First-principles data

crystal  space group  system  experiment  theory  remark  top optical phonon [cm-1]
NaCl-type ZrB  -  -  -  GGA-PBEsol  without LO-TO splitting  447
TaN  P6₃/mmc, no. 194  -  -  GGA-PBEsol  without LO-TO splitting  674
Ta2WCu  P4/mmm  -  -  DFT-LDA  without LO-TO splitting  205
Sn₂Cu₃Ni₃  P6̄m2, no. 187  -  -  r²SCAN  without LO-TO splitting  246
rhombohedral Sb  -  +2% (0001) biaxial strain, out-of-plane dimension fixed  unstrained Sb (rhombohedral beta-antimony, R-3m): highest zone-centre phonon = 150.1 cm⁻¹ (Raman microscopy)  GGA-PBE  without LO-TO splitting  143
TaNbN  P4/nmm  -  -  PET-OMAD-S (machine-learned potential)  without LO-TO splitting  585
NiAs-type SnPt  P6₃/mmc, no. 194  P = 4 GPa  -  PET-OMAD-S (machine-learned potential)  without LO-TO splitting  199
Al₂CuNi  P4/mmm, no. 123  -  -  PET-OMAD-S (machine-learned potential)  without LO-TO splitting  350
rock-salt RbBr  Fm3̄m, no. 225  -  RbBr (Fm-3m): highest zone-centre phonon = 88 cm⁻¹ (film, far-infrared transmission)  GGA-PBE  without LO-TO splitting  76
Rh₂CaSi₂  I4/mmm, no. 139  -  -  GGA-PBEsol  without LO-TO splitting  423
Mo₃Ti  P4/mmm, no. 123  -  -  EAM (force field)  without LO-TO splitting  266
BAsO₄  I4̄, no. 82  keeping the BPO₄ lattice  -  GGA-PBEsol  without LO-TO splitting  949
ordered Ge₀.₅Si₀.₅C  P4̄m2, no. 115  -  -  GGA-PBE  without LO-TO splitting  761
beta-Sn  I4₁/amd, no. 141  -  highest zone-centre phonon = 125.1 cm⁻¹ (beta-Sn, body-centred tetragonal, 300 K, Raman scattering)  PET-OMAD-S (machine-learned potential)  without LO-TO splitting  130
HfZrV2N4  P4/mmm  -  -  GGA-PBEsol  without LO-TO splitting  655
Ru₂GeHf  P4/mmm, no. 123  -  -  GGA-PBE  without LO-TO splitting  227
NbTiB  P3m1, no. 156  -  -  PET-MAD-S 1.6 (machine-learned potential)  without LO-TO splitting  583
zinc-blende CdS  F4̄3m, no. 216  -  CdS (F-43m): highest zone-centre phonon = 246 cm⁻¹ (film, 4.1 nm, 100 K, in situ resonant Raman)  GGA-PBEsol  without LO-TO splitting  235
LiAlGeO4  I-4  -  -  GGA-PBEsol  without LO-TO splitting  815
Nb₂ZrC  P6₃/mmc, no. 194  -  -  GGA-PBEsol  without LO-TO splitting  635
half-Heusler SnInLi  F4̄3m, no. 216  -  -  PET-OMAD-S (machine-learned potential)  without LO-TO splitting  220
InB2N3  P3m1  -  -  GGA-PBEsol  without LO-TO splitting  1210
AlTiN  I4̄m2, no. 119  -  -  PET-OMAD-S (machine-learned potential)  without LO-TO splitting  645
Mo₃Nb₂  R3̄m, no. 166  -  -  GGA-PBEsol  without LO-TO splitting  248
AlB2-type VB₂  P6/mmm, no. 191  P = 15 GPa  -  GGA-PBEsol  without LO-TO splitting  999
CsCl-type AlCo  -  +2.25% [110] uniaxial strain, lateral dimensions fixed  -  BLYP  without LO-TO splitting  295
B2 RuTi  Pm3̄m, no. 221  P = 3 GPa  -  GGA-PBEsol  without LO-TO splitting  238
AlN  F4̄3m, no. 216  -  AlN (F-43m): highest zone-centre phonon = 646 cm⁻¹ (film, infrared spectroscopic ellipsometry)  DFT-LDA  without LO-TO splitting  668
GaRuLa  P4/nmm, no. 129  -  -  PET-MAD-S 1.6 (machine-learned potential)  without LO-TO splitting  220
Bi₂LuO₄I  P4/mmm, no. 123  -  -  PET-OMAD-S (machine-learned potential)  without LO-TO splitting  490
Rb₂SiF₆  Fm3̄m, no. 225  -  highest zone-centre phonon = 732 cm⁻¹ (powder, infrared absorption in Nujol mull)  GGA-PBEsol  without LO-TO splitting  716
rock-salt ZrN  -  P = 5 GPa  -  GGA-PBEsol  without LO-TO splitting  519